First-principles data

a learned potential, at 300 K with vibrations, on a structure that the potential relaxed and DFT didn't run on NaCuSe (space group P6₃/mmc) finished: vibrationally corrected equilibrium volume at 300 K (machine learning interatomic potential) = 20.02 A^3/atom; vs measured: NaCuSe (P4/nmm): volume 19.11 Å³/atom (diffraction)
a learned potential, at 300 K with vibrations, on a structure that the potential relaxed and DFT didn't run on Y₂WOs₃Al₈ (space group Cmcm) finished: vibrationally corrected equilibrium volume at 300 K (machine learning interatomic potential) = 16.94 A^3/atom